Simulation summary

* Li8HfO6 [R-3]: MACE-MPA-0 (machine-learned potential) volume per atom 9.1 Å³ per atom
* Nb3TaS8 [P2/m], (001) plane strained biaxially by +1.5%: GFN1-xTB (tight binding) (remark: doubtful: this method may have relaxed the cell to another structure than the given one) volume per atom 16.7 Å³ per atom
* Al3B3N5As [Amm2]: DFT (PBE) volume per atom 11.9 Å³ per atom
* Ta4Co6RhCu [Cm]: SevenNet-l3i5 (machine-learned potential) volume per atom 13.2 Å³ per atom
* AuLi2KO2 [I4mm]: vdW-DF-C09 volume per atom 14.4 Å³ per atom
* Mg5PbS3Se3 [Cm], at 8 GPa: DFT-LDA volume per atom 21.1 Å³ per atom
* L12 InAg3, at 20 GPa: DFT (PBE) volume per atom 16.2 Å³ per atom [observed: InAg3 (Pm-3m) at ambient pressure: volume = 17.79 Å³/atom (diffraction)]
* CuK2Cl4 [P4/mmm]: PET-OMat-S+D3(BJ) (machine-learned potential) (remark: not the ground state) volume per atom 28.4 Å³ per atom
* Nb3CN2 [Amm2]: r2SCAN meta-GGA volume per atom 11.7 Å³ per atom
* TaNb3C2N2 [Pmm2], +1% biaxial strain in the (001) plane: DFT (PBEsol) volume per atom 11.1 Å³ per atom
* LiCuS [P-42m]: PET-OMat-S (machine-learned potential) volume per atom 14.4 Å³ per atom
* VTaCdO6 [P-1]: PBE+U volume per atom 13.1 Å³ per atom